Simulation summary

GGA-PBE predicts that AgAuCu₂Sn₄ [P3m1, trigonal] has a formation energy from the elements of -0.06 eV/atom.
PET-OMAD-S (machine-learned potential) gives B₃Nb₃N₈ [P6̄, hexagonal] (remark: without LO-TO splitting) a highest optical phonon frequency at Γ of 1056 1/cm.
Experimentally, unstrained In6WO12 (R-3) has a volume of 12.19 Å³/atom (diffraction). SevenNet-l3i5+D3(BJ) (machine-learned potential) predicts that In₆WO₁₂ [R3̄, rhombohedral] (uniaxially strained by -0.5% along [11̄00]) has an average volume per atom of 12.6 Å³ per atom.
r²SCAN gives CuCrSe2 [R-3m] a net magnetization of 0.75 μB/atom.
DFT-LDA gives ZrVS₄ [P3̄m1, trigonal] (remark: doubtful: it includes the strain energy of another functional's geometry) a formation energy from the elements of -1.26 eV/atom.
PBE+U gives SrEuAu2 [Pnma] a length of lattice vector a of 15.92 Å, a lattice constant b of 4.803 Å and a c lattice constant of 6.184 Å.
GGA-PBEsol gives Co₂Ni₃Si₁₀ [R3̄m, rhombohedral] (uniaxially strained by +1.5% along [0001]) an average transverse strain of -0.359 %.
PET-MAD-S 1.6+D3(BJ) (machine-learned potential) gives CsCl-type rubidium iodide (+1% equibiaxial strain in (001)) an energy relative to the unstrained structure of 0.867 meV atom⁻¹ and a half-trace of the in-plane stress tensor (compression negative) of 0.343 GPa.
GGA-PBEsol gives Fe6GaSn [P-6m2] an average volume per atom of 12.4 Å³ per atom.
GGA-PBE gives Na₂H₂OSe [Pm, monoclinic] (at a pressure of 8 GPa) an electron effective mass m* of 0.31 m₀.
GGA-PBE gives NaBaIn₃P₄ [P4̄3m, cubic] a compression modulus of 41 GPa.
r2SCAN+rVV10 gives WSnS₃Te [P2₁/m, monoclinic] a ⟨dNN⟩ (Sn site, 6-fold coordination) of 2.819 Å.
PBEsol+D3(BJ) gives ordered ZnS₀.₁Se₀.₈Te₀.₁ [Cm, monoclinic] an electron effective mass m* of 0.10 m₀.
GW (G₀W₀@LDA) gives NaMgSb [P4/nmm, tetragonal] (-3.6% equibiaxial strain in (001)) a calculated Eg of 1.48 eV.
In experiments on GeO2 (P42/mnm), the electronic permittivity is 4.4 (along c). In experiments on GeO2 (hexagonal, P3121), the size of the birefringence is 0.04. In experiments on GeO2 (quartz, P3121), the refractive index is 1.735. GGA-PBEsol gives germanium dioxide (GeO₂) [I4₁/amd, tetragonal] a lowest zone-center optical phonon frequency (negative if imaginary) of 192.3 1/cm, a one-third of the trace of the high-frequency dielectric tensor of 4.038, an orientationally averaged refractive index in the long-wavelength limit of 2.010 and a birefringence (ne − no) of 0.015.
GGA-PBEsol gives Fe₂RuPt [P4/mmm, tetragonal] (at a pressure of 2 GPa) an average volume per atom of 12.8 Å³ per atom.
rev-vdW-DF2 predicts that ordered Hf₀.₂₅Zr₀.₅Ti₀.₂₅O₂ [C222, orthorhombic] (sheared by +3% between the [010] and [100] axes) has an energy relative to the unstrained structure of 0.903 meV atom⁻¹ and a tangential stress of 0.780 GPa.
r²SCAN predicts that SnSi₁₁ [C222, orthorhombic] (at the lattice parameters of GeSi₁₁) has a mean NN distance of 2.464 Å and a ⟨dNN⟩ (Sn site, 6-fold coordination) of 2.724 Å.
PET-OMat-S (machine-learned potential) predicts that ordered Ge₀.₂₅Si₀.₇₅ [P4̄m2, tetragonal] (-1.5% equibiaxial strain in (001)) has an average volume per atom of 20.7 Å³ per atom.
GGA-PBEsol predicts that ordered Sn₀.₅Si₀.₅O₂ [I4₁/a, tetragonal] has an average volume per atom of 9.8 Å³ per atom.
GGA-PBE predicts that Sn3STe2 [P3m1] (P3m1 order with 17% unlike pairs) has a formation energy from the elements of -0.31 eV/atom.
PET-MAD-S 1.6 (machine-learned potential) predicts that SnGe₂Te₃ [I4/mmm, tetragonal] has an average volume per atom of 28.7 Å³ per atom.
DFT-LDA predicts that europium telluride (EuTe) [Fm3̄m, cubic] (remark: doubtful) has an electronic DOS in a window of about ±0.2 eV centered on the Fermi energy of 0.704 states/eV per atom and a degree of spin polarisation around EF of 81.33 %.
DFT-LDA gives 1T-chromium diselenide (uniaxially strained by +1% along [112̄0]) a net magnetization of 0.74 μB/atom.